Calculated properties

HSE06 predicts that VMoSi₃Ge [Cm, #8] (+4.5% (100) biaxial strain) has a calculated band gap of 0.00 eV. HSE06 predicts that Sn2PtS6 [C2/m] has a calculated band gap of 1.58 eV. PBEsol+DMFT gives D019 WCo3 [P63/mmc] (-1.5% biaxial strain in the (10-10) plane) a calculated band gap of 0.00 eV. HSE06 predicts that Cd₂Ge₂P₃As [C2, #5] has a calculated band gap of 1.34 eV. rVV10 predicts that Sn3Se4Te2 [P-3m1] (+1.6% uniaxial strain along [11-20]) (remark: doubtful: it relaxed to a cell whose proportions differ from the given one's by over 8%) has a calculated band gap of 0.00 eV. HISS gives ZnTl₂SnP₄ [I4̄2m, #121] a calculated band gap of 1.05 eV. rMS-RPBEl gives Sc₂ZrTiAg₈ [I4/mmm, #139] a calculated band gap of 0.00 eV. HSE06 gives CuSn₂ [Fm3̄m, #225] (using the PdSn₂ cell parameters) a calculated band gap of 0.00 eV. SOGGA11 predicts that Sc₂NiZn [Cmmm, #65] has a calculated band gap of 0.00 eV. HSE06 gives La₄Ga₃Si₅ [Cm, #8] a calculated band gap of 0.00 eV. r2SCAN predicts that Ca2MgN2 [C2/m] (-1% biaxial strain in the (001) plane) has a calculated band gap of 0.57 eV. LDA predicts that ZrCo2P2 [P-3m1] (+2% uniaxial strain along [11-20]) has a calculated band gap of 0.00 eV. HSE06 gives TaAs₂ (tantalum diarsenide) [P4/nmm, #129] a calculated band gap of 0.00 eV. r2SCAN+D3(BJ)-ATM predicts that In2BAlAs4 [R3m] has a calculated band gap of 0.00 eV. r2SCAN+SOC predicts that Cs₂PdH₂ [I4/mmm, #139] has a calculated band gap of 1.58 eV. LDA (VWN) predicts that Li₂HfCl₆ (lithium hafnium chloride) [R3̄, #148] has a calculated band gap of 4.01 eV. SCAN gives BaAgBi [P6̄m2, #187] (using the BaAgSb cell parameters) a calculated band gap of 0.00 eV. LDA (VWN) predicts that AgCuAl₂O₄ [P6̄m2, #187] (-3.6% (0001) biaxial strain) has a calculated band gap of 1.05 eV. ωB97X gives Cd₂HgZn₃Se₆ [P3m1, #156] (using the Cd₂HgZn₃S₆ cell parameters) a calculated band gap of 6.02 eV. revTPSS gives ZrTaAlC [P-6m2] a calculated band gap of 0.00 eV. Experimentally, YB2C2 (P4/mbm) has a band gap of 0 eV (a metal, no gap). HSE06 gives YB₂C₂ [I4/mcm, #140] a calculated band gap of 0.00 eV. PBE0 predicts that Sc₃AlN₄ [Pm3̄m, #221] (under 5 GPa) has a calculated band gap of 2.08 eV. evGW0@r2SCAN predicts that NaRhSe₂ [R3̄m, #166] has a calculated band gap of 1.32 eV. PBEsol gives MgBeZnTe₃ [Imm2, #44] a calculated band gap of 1.91 eV.